Simulation summary

We ran OFR2 on Mo4Pt3Cu (Cmm2) (remark: doubtful: it includes the strain energy of another functional's geometry) and found that its energy of formation is -0.21 eV per atom.
We ran PBEsol on LaPtAu2 (I4/mmm) and found that its energy of formation is -0.64 eV per atom.
When ZrCo2P2 (P-3m1) is calculated with MACE-MPA-0 (machine-learned potential), the energy of formation is -0.92 eV per atom.
We ran PET-OMat-S (machine-learned potential) on HfTaN (P3m1) and found that its energy of formation is -1.09 eV per atom.
We ran PBEsol on ZrSi2Ge (I4/mmm) and found that its energy of formation is -0.29 eV per atom.
When LuGaAl2O6 (R3m) is calculated with r2SCAN+D3(BJ)-ATM (remark: doubtful: it includes the strain energy of another functional's geometry), the energy of formation is -3.00 eV per atom.
When Ga2AlPAs2 (I-4m2) is calculated with PET-OMat-S (machine-learned potential), the energy of formation is -0.40 eV per atom.
We ran r2SCAN+D3(BJ) on CsSrBiBr6 (P312) (remark: doubtful: it includes the strain energy of another functional's geometry) and found that its energy of formation is -1.83 eV per atom.
When PbLaAgSeTe2 (Cmcm) is calculated with r2SCAN, the energy of formation is -1.02 eV per atom.
We ran LDA on MgCd2S3 (Immm) and found that its energy of formation is -0.90 eV per atom.
We ran GAM on MoTaNbAl9 (Fmm2) and found that its energy of formation is -0.35 eV per atom.
We ran PBEsol on In3AlP2As2 (Pmm2) and found that its energy of formation is -0.26 eV per atom.
We ran HSE06 on Li2SrGeSe2S2 (Fmm2) and found that its energy of formation is -1.31 eV per atom.
When Ti2Mo2CN3 (Imm2) is calculated with r2SCAN, the energy of formation is -0.96 eV per atom.
When Na3TlI4 (Cmmm) is calculated with r2SCAN+D3(BJ), the energy of formation is -1.47 eV per atom.
We ran SevenNet-l3i5 (machine-learned potential) on VGaFe2 (P4/mmm) and found that its energy of formation is -0.24 eV per atom.
When V4SnO2Se (P-6m2) is calculated with PBEsol, the energy of formation is -0.95 eV per atom.
When SnTiSSe3 (P3m1) is calculated with LDA (remark: doubtful: it includes the strain energy of another functional's geometry), the energy of formation is -0.74 eV per atom.
We ran r2SCAN on Cs2PdS2 (Immm) and found that its energy of formation is -1.08 eV per atom.
When KNaMg2As2 (P4mm) is calculated with PET-OMAD-S (machine-learned potential), the energy of formation is -0.65 eV per atom.
When CuAsS (P-3m1) is calculated with PBEsol, the energy of formation is -0.13 eV per atom. As measured, CuAsS (Pnma) has a formation enthalpy of -64.3 kJ/mol (at 298 K, by electromotive force measurements).
When LiCuAl2Te4 (I-4) is calculated with LDA, the energy of formation is -0.49 eV per atom.
When Ba3PtO4 (I4/mmm) is calculated with MACE-MPA-0 (machine-learned potential), the energy of formation is -2.12 eV per atom.
When Pt2CuAl (I4/mmm) is calculated with HSE06, the energy of formation is -0.86 eV per atom.